Formula, Symmetry, Case, Method, Remark, Result, observed
Hf-Ni-Al compound Hf2Ni2Al, No. 127, "+1.6% biaxial strain in the (001) plane, other dimensions held", DFT (PBE), -, D(E) averaged from about 0.2 eV below to about 0.2 eV above E_F 0.638 states/eV per atom; energy difference ΔE with respect to the unstrained lattice 7.327 meV per atom; mean biaxial stress (tension positive) 4.702 GPa, -
InGaNSb, Pmm2, -, r2SCAN meta-GGA, -, D(E) averaged from about 0.2 eV below to about 0.2 eV above E_F 0.275 states/eV per atom; Fermi-surface average of v_F 7.757 10⁵ m/s, -
silver bromide (Ag2Br3), No. 167, -, GFN1-xTB (tight binding), -, D(E) averaged from about 0.2 eV below to about 0.2 eV above E_F 1.141 states/eV per atom, -
TiMoS2Te2, No. 156, -, PBE+D3(BJ), -, D(E) averaged from about 0.2 eV below to about 0.2 eV above E_F 0.426 states/eV per atom, -
hafnium tantalum zirconium silicide (HfTa2ZrSi4), No. 25, +1% biaxial strain in the (001) plane, rev-vdW-DF2, -, D(E) averaged from about 0.2 eV below to about 0.2 eV above E_F 0.474 states/eV per atom, -
B2 RuAl, -, +2.4% biaxial strain in the (001) plane, DFT (PBEsol), -, D(E) averaged from about 0.2 eV below to about 0.2 eV above E_F 0.786 states/eV per atom; Fermi-surface average of v_F 5.556 10⁵ m/s; mean biaxial stress (tension positive) 7.891 GPa, -
B2 NbRu, -, -, DFT (PBEsol), -, D(E) averaged from about 0.2 eV below to about 0.2 eV above E_F 1.499 states/eV per atom; Fermi-surface average of v_F 3.252 10⁵ m/s, -
InBSb2, No. 160, at 3 GPa, DFT (PBEsol), -, D(E) averaged from about 0.2 eV below to about 0.2 eV above E_F 0.277 states/eV per atom; Fermi-surface average of v_F 5.570 10⁵ m/s, -
L12 TiPt3, Pm-3m, -, r2SCAN meta-GGA, doubtful, D(E) averaged from about 0.2 eV below to about 0.2 eV above E_F 0.331 states/eV per atom; Fermi-surface average of v_F 2.842 10⁵ m/s, -
chromium selenide (Cr2Se3), No. 148, +2.25% uniaxial strain along [0001], DFT (PBEsol), -, D(E) averaged from about 0.2 eV below to about 0.2 eV above E_F 0.153 states/eV per atom; largest atomic spin magnetic moment 2.540 μ_B; energy difference ΔE with respect to the unstrained lattice 1.796 meV per atom; σ_uniaxial (tensile > 0) 1.449 GPa, "unstrained Cr2Se3 (R-3): ordered moment = 2.6 μB (for Cr, 6.5 K, quoted from the magnetic structure study of Adachi et al.)"
Sr2In2AlPb, P3m1, "+3.6% uniaxial strain along [1-100], other dimensions held", r2SCAN meta-GGA, -, D(E) averaged from about 0.2 eV below to about 0.2 eV above E_F 0.527 states/eV per atom, -
yttrium titanium oxide (Y3TiO6), No. 8, -, DFT (PBE), -, D(E) averaged from about 0.2 eV below to about 0.2 eV above E_F 0.261 states/eV per atom; spin polarization near E_F 67.79 %; largest atomic spin magnetic moment 0.442 μ_B, -
body-centered cubic Ta, -, at 1.5 GPa, SCAN, -, D(E) averaged from about 0.2 eV below to about 0.2 eV above E_F 1.282 states/eV per atom; Fermi-surface average of v_F 6.319 10⁵ m/s, -
Sn2CGe, No. 156, -, SCAN, doubtful, D(E) averaged from about 0.2 eV below to about 0.2 eV above E_F 0.113 states/eV per atom, -
hafnium molybdenum nitride (HfMoN2), No. 187, -, DFT-LDA, -, D(E) averaged from about 0.2 eV below to about 0.2 eV above E_F 0.439 states/eV per atom; Fermi-surface average of v_F 4.462 10⁵ m/s, -
tin germanide (SnGe), No. 194, -, r2SCAN meta-GGA, -, D(E) averaged from about 0.2 eV below to about 0.2 eV above E_F 0.485 states/eV per atom; Fermi-surface average of v_F 10.45 10⁵ m/s, -
body-centered tetragonal In, -, -, PBEsol+SOC, -, D(E) averaged from about 0.2 eV below to about 0.2 eV above E_F 0.438 states/eV per atom; Fermi-surface average of v_F 15.19 10⁵ m/s, -
MoReS2Se2, P3m1, -, revPBE, -, D(E) averaged from about 0.2 eV below to about 0.2 eV above E_F 0.480 states/eV per atom, -
Cd3SnS4, Cmmm, -, PBEsol+D3(BJ), -, D(E) averaged from about 0.2 eV below to about 0.2 eV above E_F 0.144 states/eV per atom, -
chromium molybdenum nitride (CrMoN2), No. 25, on the lattice of WMoN2, r2SCAN+rVV10, -, D(E) averaged from about 0.2 eV below to about 0.2 eV above E_F 0.303 states/eV per atom; spin polarization near E_F 64.81 %; largest atomic spin magnetic moment 2.434 μ_B, -
tantalum vanadium carbide (TaVC2), No. 166, -, TPSS, -, D(E) averaged from about 0.2 eV below to about 0.2 eV above E_F 0.413 states/eV per atom; Fermi-surface average of v_F 4.906 10⁵ m/s, -
CaLaBi2O6, Fm-3m, -, r2SCAN meta-GGA, doubtful, D(E) averaged from about 0.2 eV below to about 0.2 eV above E_F 0.368 states/eV per atom, -
Fe-Pd-Pt-Ni compound Fe2PdPt3Ni2, No. 47, -, optB88-vdW, -, D(E) averaged from about 0.2 eV below to about 0.2 eV above E_F 0.938 states/eV per atom; spin polarization near E_F -56.75 %; largest atomic spin magnetic moment 3.048 μ_B, -
tungsten titanium nitride (WTi3N4), No. 164, -, DFT (PBE), -, D(E) averaged from about 0.2 eV below to about 0.2 eV above E_F 0.593 states/eV per atom, -
antiperovskite MgCNi3, -, -0.8% uniaxial strain along [001], LAK, -, D(E) averaged from about 0.2 eV below to about 0.2 eV above E_F 0.872 states/eV per atom, -
Ti-Ta-W compound TiTa2W3, No. 10, "+2.4% biaxial strain in the (100) plane, other dimensions held", r2SCAN meta-GGA, -, D(E) averaged from about 0.2 eV below to about 0.2 eV above E_F 0.931 states/eV per atom; energy difference ΔE with respect to the unstrained lattice 29.92 meV per atom; mean biaxial stress (tension positive) 11.56 GPa, -
IrAsI, -, "2D sheet, -3% biaxial strain in its plane", DFT (PBEsol), -, D(E) averaged from about 0.2 eV below to about 0.2 eV above E_F 0.853 states/eV per atom, -
NaCl-type GdN, -, at 8 GPa, r2SCAN meta-GGA, -, D(E) averaged from about 0.2 eV below to about 0.2 eV above E_F 0.034 states/eV per atom; spin polarization near E_F 99.47 %; largest atomic spin magnetic moment 6.791 μ_B, "GdN (Fm-3m): ordered moment = 7 μB (film, 79.4 nm, for Gd, SQUID saturation magnetisation)"
Pt-Ir-Al compound Pt3IrAl4, No. 146, -, DFT-LDA, -, D(E) averaged from about 0.2 eV below to about 0.2 eV above E_F 0.450 states/eV per atom, -
TaNb3As2P2, Pmm2, +1.2% uniaxial strain along [001], optB88-vdW, -, D(E) averaged from about 0.2 eV below to about 0.2 eV above E_F 0.175 states/eV per atom, -
Al4NPSb2, No. 160, -, r2SCAN meta-GGA, -, D(E) averaged from about 0.2 eV below to about 0.2 eV above E_F 0.092 states/eV per atom, -
cobalt nickel silicide (CoNi3Si4), No. 6, -, DFT-LDA, -, D(E) averaged from about 0.2 eV below to about 0.2 eV above E_F 0.292 states/eV per atom, -